First-principles data

We ran rigid-ion Morse (force field) on Cr<sub>4</sub>NiMgO<sub>8</sub> [F-43m, #216] (remark: without LO-TO splitting) and found that its highest phonon wavenumber at q = 0 (without LO–TO splitting) is 839 cm^-1.
When ordered Cd<sub>0.5</sub>Zn<sub>0.5</sub>O [P3m1, #156] is calculated with PBEsol, the Hill shear modulus is 23.73 GPa, the VRH-averaged elastic modulus E is 66.68 GPa, the c<sub>11</sub> is 144.0 GPa, the c<sub>12</sub> is 92.90 GPa, the c<sub>13</sub> is 99.37 GPa and the c<sub>33</sub> is 198.4 GPa.
We ran PBEsol on 312 MAX phase Ti<sub>3</sub>C<sub>2</sub>Ge and found that its a is 3.065 Å, its lattice parameter c is 17.71 Å, its density ρ is 5.536 g/cm3 and its avg. NN distance r<sub>NN</sub> is 2.201 Å. In the lab, it shows a = 3.084, c = 17.8 Å (powder, energy-dispersive XRD) and a density of 5.6 g/cm³ (312 MAX phase).
When ordered CdS<sub>0.5</sub>Se<sub>0.5</sub> [P4/mmm, #123] is calculated with LDA (remark: without LO-TO splitting), the highest phonon wavenumber at q = 0 (without LO–TO splitting) is 209 cm^-1.
When FeCoAgPb [F-43m] is calculated with EAM (force field) (remark: without LO-TO splitting), the highest phonon wavenumber at q = 0 (without LO–TO splitting) is 164 cm^-1.
When ordered In<sub>0.5</sub>Ga<sub>0.5</sub>P [P3m1, #156] (+2% uniaxial strain along [0001], other dimensions held) is calculated with GW (G₀W₀@PBE), the calculated energy gap is 1.17 eV. Experimentally, unstrained In0.5Ga0.5P (alloy, F-43m) has a band gap of 1.92 eV (298 K, totally disordered alloy, near 1:1 Ga:In).
When AgMgB<sub>2</sub> [P-6m2, #187] (at 6 GPa) is calculated with PBE, the a is 4.200 Å, the lattice parameter c is 3.198 Å, the density ρ is 5.227 g/cm3, the avg. NN distance r<sub>NN</sub> is 2.012 Å and the mean bond length between the Mg site and its 3 nearest neighbours is 2.425 Å.
When ordered In<sub>0.5</sub>Ga<sub>0.5</sub>Sb [P3m1, #156] (on the lattice of InAlSb2) is calculated with PBEsol, the avg. NN distance r<sub>NN</sub> is 2.705 Å and the mean bond length between the Ga site and its 4 nearest neighbours is 2.698 Å.
We ran PET-OMat-S+D3(BJ) (machine-learned potential) on I-AuBr (-1% biaxial strain in the (110) plane) and found that its cell volume per atom is 28.2 A^3/atom. In the lab, unstrained AuBr (I41/amd) shows a volume of 27.85 Å³/atom (diffraction).
We ran PBE on V<sub>2</sub>RbO<sub>5</sub> [Pmmn, #59] (remark: doubtful) and found that its hole effective mass (harmonic mean over directions) is 4.625 m0.
When HfZr<sub>2</sub>O<sub>6</sub> [P-3m1, #164] is calculated with r²SCAN, the electron band mass is 0.97 m0.
We ran PBEsol on Pt<sub>3</sub>Zn<sub>3</sub>SiSn [Amm2, #38] and found that its DOS near E<sub>F</sub> (about ±0.2 eV) is 0.355 states/eV per atom.
When Zn<sub>3</sub>Cd<sub>3</sub>Se<sub>2</sub>Te<sub>4</sub> [P3m1, #156] is calculated with PBE, the density ρ is 5.416 g/cm3, the avg. NN distance r<sub>NN</sub> is 2.651 Å, the a is 4.422 Å, the lattice parameter c is 21.76 Å and the mean bond length between the Zn site and its 4 nearest neighbours is 2.658 Å.
We ran optB88-vdW on NbSSe [R3m, #160] and found that its bulk modulus B<sub>0</sub> is 48 GPa.
When beta-Si<sub>3</sub>N<sub>4</sub> (+0.75% uniaxial strain along [0001]) is calculated with HSE06@PBE, the calculated energy gap is 5.55 eV. Experiment gives unstrained Si3N4 (amorphous) a band gap of 5.0 eV (stoichiometric).
When NbTaLi<sub>2</sub>O<sub>6</sub> [R3, #146] (-1.5% biaxial strain in the (0001) plane) is calculated with PBEsol, the a is 5.123 Å, the lattice parameter c is 14.26 Å, the density ρ is 5.897 g/cm3, the avg. NN distance r<sub>NN</sub> is 1.934 Å, the distance from niobium to the closest atom in its first coordination shell is 1.886 Å and the distance from niobium to the furthest atom in its first coordination sphere is 2.104 Å.
We ran CHGNet 0.3.0 (machine-learned potential) on NiNaKF<sub>4</sub> [Fmm2, #42] (-1% biaxial strain in the (001) plane) and found that its cell volume per atom is 14.4 A^3/atom.
When HfO2 [Pca21] (+1% biaxial strain in the (001) plane) is calculated with PBEsol, the lowest zone-center optical phonon frequency (negative if imaginary) is 120.3 cm^-1, the average high-frequency dielectric constant is 5.074 and the long-wavelength refractive index n<sub>∞</sub> averaged over polarisation directions is 2.252. As measured, unstrained HfO2 (phase not stated) has an electronic permittivity of 4 (refractive index squared) and a refractive index of 1.95 (infrared).
We ran PBE on ZnFe2Se4 [Fd-3m] (spins ferromagnetic) and found that its E<sub>form</sub> is -0.29 eV atom⁻¹.
We ran RPBE on W<sub>2</sub>Ta<sub>2</sub>S<sub>5</sub>Se<sub>3</sub> [Cm, #8] and found that its DOS near E<sub>F</sub> (about ±0.4 eV) is 0.405 states/eV per atom.
We ran r²SCAN on PbHfSr<sub>2</sub>O<sub>6</sub> [C2/m, #12] and found that its electron band mass is 0.41 m0.
We ran PBE on Mo<sub>2</sub>VZr [P2/m, #10] and found that its cell volume per atom is 16.6 A^3/atom.
When ordered Cd<sub>0.75</sub>Zn<sub>0.25</sub>S [Cm, #8] is calculated with r²SCAN, the distance from cadmium to the closest atom in its first coordination shell is 2.507 Å and the distance from cadmium to the furthest atom in its first coordination sphere is 2.574 Å.
We ran rSCAN on fluorite-type LuH<sub>2</sub> [Fm-3m, #225] (-3% biaxial strain in the (001) plane, other dimensions held) and found that its DOS near E<sub>F</sub> (about ±0.2 eV) is 0.175 states/eV per atom and its Fermi velocity averaged over the Fermi surface is 7.819 10⁵ m/s.